Simulation summary

Hf₂Sn₂C (space group P3̄m1, trigonal)
functional: r2SCAN
atomic volume: 20.6 Å^3/atom

TaPd23Sb12Te12 (space group R3)
functional: r2SCAN
atomic volume: 21.4 Å^3/atom

Zr₃₆In₁₈N₁₈F (space group P6̄m2, hexagonal), non-spin-polarized
functional: r2SCAN
atomic volume: 17.3 Å^3/atom

CaGa5 (space group P6/mmm)
functional: r2SCAN+rVV10
atomic volume: 19.7 Å^3/atom

La₂NiRh (space group Amm2, orthorhombic)
functional: r2SCAN
atomic volume: 23.2 Å^3/atom

Mo₂As₃ (space group C2/m, monoclinic)
functional: r2SCAN
atomic volume: 17.4 Å^3/atom

TlIn₂₆P₂₇ (space group F4̄3m, cubic)
functional: r2SCAN+rVV10
atomic volume: 25.5 Å^3/atom

Sr₂Hf₃O₈ (space group C2/m, monoclinic)
functional: r2SCAN+rVV10
atomic volume: 15.0 Å^3/atom

TiNb₂C₂ (space group R3̄m, rhombohedral)
functional: r2SCAN
atomic volume: 12.5 Å^3/atom

ScTeSe₂ (space group Cmcm, orthorhombic)
functional: r2SCAN+D4
atomic volume: 23.3 Å^3/atom

ordered Cu₂Mg₀.₁₂₅Zn₀.₈₇₅SiS₄ (space group Cm, monoclinic)
functional: r2SCANh
atomic volume: 18.1 Å^3/atom

ErBiCl₆ (space group Amm2, orthorhombic)
functional: r2SCAN+rVV10
atomic volume: 24.0 Å^3/atom

RhPS (space group P2₁3, cubic)
functional: r2SCAN+rVV10
atomic volume: 15.0 Å^3/atom

Hf₂CuN (space group Cmcm, orthorhombic)
functional: r2SCAN
atomic volume: 14.4 Å^3/atom

NaBa₃Mg₈(PO₄)₈ (space group P1̄, triclinic)
functional: r2SCAN0
atomic volume: 15.0 Å^3/atom

CuMn₂O₅ (space group C2/c, monoclinic)
functional: r2SCAN+U+rVV10
atomic volume: 9.7 Å^3/atom

ordered Ga₀.₈₇₅Al₀.₁₂₅As (space group F4̄3m, cubic)
functional: HSE06+D3
atomic volume: 22.1 Å^3/atom

In17TcSe27 (space group P1)
functional: r2SCAN+rVV10
atomic volume: 26.1 Å^3/atom

rocksalt ScSb (space group Fm3̄m, cubic), non-spin-polarized
functional: r2SCAN
atomic volume: 25.4 Å^3/atom
experiment: ScSb (Fm-3m): volume = 25.14 Å³/atom (diffraction)

Rh₂Ge (space group Pnma, orthorhombic)
functional: OFR2
atomic volume: 13.8 Å^3/atom
experiment: volume = 13.73 Å³/atom (diffraction)

AgIn₁₁(PF₆)₁₂ (space group P3̄m1, trigonal)
functional: r2SCAN
atomic volume: 14.8 Å^3/atom

Sr₄HfSn₅O₁₆ (space group Cm, monoclinic)
functional: r2SCANh
atomic volume: 15.4 Å^3/atom

Hg₈Zn₇SnO₁₆ (space group C2/m, monoclinic)
functional: r2SCANh
atomic volume: 13.7 Å^3/atom

Ca₈Pt₇CF₄₈ (space group R3̄, rhombohedral)
functional: r2SCAN0
atomic volume: 14.2 Å^3/atom